{"compound": "Ge6 Nb1 Ta2", "system": "(001)-oriented film, ~14 Å slab cut parallel to {0001} of the hexagonal parent structure, with Hf occupying the outermost Ta sites", "method": "DFT-PBE", "mean distance to the nearest neighbour [Å]": 2.694, "height between the outermost atoms [Å]": 11.63, "distance from a replaced site to the nearest atom of the rest of the film [Å]": 2.704}
{"compound": "(001)-oriented Ge1 O4 Ti1 surface", "space_group": "P2_1/c", "system": "slab thickness = 4.9 Å", "method": "DFT-PBEsol", "calculated smallest direct gap [eV]": 2.538}
{"compound": "2H-SiC", "space_group": "P63mc", "method": "PET-OMat-S (machine-learned potential)", "volume [Å³ per atom]": 10.5, "expt.": "volume = 10.34 Å³/atom (diffraction)"}
{"compound": "(100)-oriented Ge1 Pd2 Si1 surface", "space_group": "Pmn2_1", "system": "slab thickness = 6.9 Å", "method": "DFT-PBE", "density of states within about 0.2 eV of the Fermi level [states/eV per atom]": 0.377}
{"compound": "silicon nitride", "system": "(0001)-oriented film, approximately 7 Å thick, with Sb on the outermost N sites", "method": "DFT-PBEsol", "ionization potential [eV]": 5.25}
{"compound": "C3 Ge2 Si5", "space_group": "R3m", "method": "SevenNet-0 (machine-learned potential)", "energy of formation [eV per atom]": 0.15}
{"compound": "Al1 As3 B1 Ga1", "space_group": "P3m1", "system": "Si-for-Ga substitution, 1 out of 9", "method": "DFT-r2SCAN", "substitution energy [eV]": 1.33}
{"compound": "zirconium(IV) nitride", "space_group": "I4_1/amd", "system": "Si-for-N substitution, 1 out of 16", "method": "DFT-PBE", "remark": "doubtful", "substitution energy [eV]": 4.29}